According to HSEsol, Cs2CuSb (space group Cmcm) has an enthalpy of formation of -0.4 eV/atom.
At the r²SCAN level, Zn4GaAsS4 (space group No. 82) shows an enthalpy of formation of -0.8 eV/atom.
At the r²SCAN level, Na2ZnGeO4 (space group No. 7) shows an enthalpy of formation of -1.9 eV/atom.
At the r²SCAN level, CuInS2 (space group Pna21) shows an enthalpy of formation of -0.6 eV/atom. Measurements on CuInS2 (I-42d) find a formation enthalpy of -222 kJ/mol, or -0.574 eV per atom (give or take 0.034, from 902 to 1,110 K, by Knudsen-cell mass spectrometry).
At the r²SCAN level, HfNiSi2 (space group No. 129) shows an enthalpy of formation of -0.6 eV/atom.
According to r2SCAN+rVV10, KHgBi (space group No. 129) has an enthalpy of formation of -0.3 eV/atom.
At the r²SCAN level, FeIr2Zn (space group Fm-3m) shows an enthalpy of formation of -0.2 eV/atom.
At the GGA-PBE level, Ta5Ge2C3 (space group No. 166) shows an enthalpy of formation of -0.5 eV/atom.
According to r²SCAN, LiMoGa2 (space group No. 225) (spin-restricted) has an enthalpy of formation of 0.1 eV/atom.
At the r2SCAN+U level, V2OF5 (space group No. 46) shows an enthalpy of formation of -3.0 eV/atom.
According to r2SCAN+rVV10, HgBO2 (space group P21/c) has an enthalpy of formation of -1.7 eV/atom.
At the LAK level, Li7P5 (space group I-42m) shows an enthalpy of formation of -0.6 eV/atom.